First-principles data

According to LDA, spinel LiTi2O4 (Fd-3m) has a Ti spin magnetic moment m_s of 0.00 μ_B.

According to optB86b-vdW, CdI2-type titanium dichloride has a Ti spin magnetic moment m_s of 0.77 μ_B.

At the revPBE level, half-Heusler TiCoSn shows a Ti spin magnetic moment m_s of 0.29 μ_B and a Co spin magnetic moment m_s of 0.35 μ_B.

According to r²SCAN0, TiOCl (titanium(III) oxychloride) (Pmmn) has a Ti spin magnetic moment m_s of 0.69 μ_B.

According to PBE, B2 TiFe has a Ti spin magnetic moment m_s of 0.00 μ_B and a Fe spin magnetic moment m_s of 0.00 μ_B.

At the revPBE+D3 level, D88 pentatitanium trisilicide shows a Ti spin magnetic moment m_s of 0.00 μ_B.

According to r²SCAN+rVV10, rhombohedral TiF3 (R-3c) has a Ti spin magnetic moment m_s of 0.72 μ_B.

At the HSE06+D3 level, TiBr2 (titanium dibromide) (P-3m1) shows a Ti spin magnetic moment m_s of 1.56 μ_B.

According to vdW-DF2, B2 TiCo (Pm-3m) has a Ti spin magnetic moment m_s of 0.03 μ_B and a Co spin magnetic moment m_s of 1.01 μ_B.

According to rVV10, C14 TiCr2 (P63/mmc) has a Ti spin magnetic moment m_s of 0.00 μ_B and a Cr spin magnetic moment m_s of 0.00 μ_B.

At the r²SCAN-L level, α-TiPd shows a Ti spin magnetic moment m_s of 0.00 μ_B.

According to OFR2, β-Ti3Au has a Ti spin magnetic moment m_s of 0.00 μ_B.

At the BLYP level, B2 TiNi (Pm-3m) shows a Ti spin magnetic moment m_s of 0.00 μ_B and a Ni spin magnetic moment m_s of 0.00 μ_B.

According to r²SCANh, Ga1 Ti2 (P63/mmc) has a Ti spin magnetic moment m_s of 1.36 μ_B.

At the B3LYP level, TiMn2 Laves phase shows a Ti spin magnetic moment m_s of 0.76 μ_B and a Mn spin magnetic moment m_s of 3.67 μ_B.

At the BEEF-vdW level, A15 Ti3Ir shows a Ti spin magnetic moment m_s of 0.00 μ_B.

According to r²SCANh, As2 Na2 O1 Ti2 (I4/mmm) has a Ti spin magnetic moment m_s of 0.56 μ_B.

At the r²SCAN+D3 level, Ge3 Ti5 (P63/mcm) shows a Ti spin magnetic moment m_s of 0.00 μ_B.

At the optB88-vdW level, TiOBr (Pmmn) shows a Ti spin magnetic moment m_s of 0.00 μ_B.

According to r2SCAN, orthorhombic YTiO3 has a Ti spin magnetic moment m_s of 0.65 μ_B. Experimentally, it has an ordered moment of 0.753 μB (for Ti, the component along the 7.6 Å axis, at 2 K, by neutron diffraction, on a powder).

At the LAK level, Magnéli phase tetratitanium heptoxide shows a Ti spin magnetic moment m_s of 0.41 μ_B.

At the PBE0 level, Ti4Ni2O (Fd-3m) shows a Ti spin magnetic moment m_s of 0.58 μ_B and a Ni spin magnetic moment m_s of 0.63 μ_B.

According to revPBE, TiRh (P4/mmm) has a Ti spin magnetic moment m_s of 0.00 μ_B.

According to vdW-DF3-opt2, corundum-type titanium(III) oxide has a Ti spin magnetic moment m_s of 0.00 μ_B.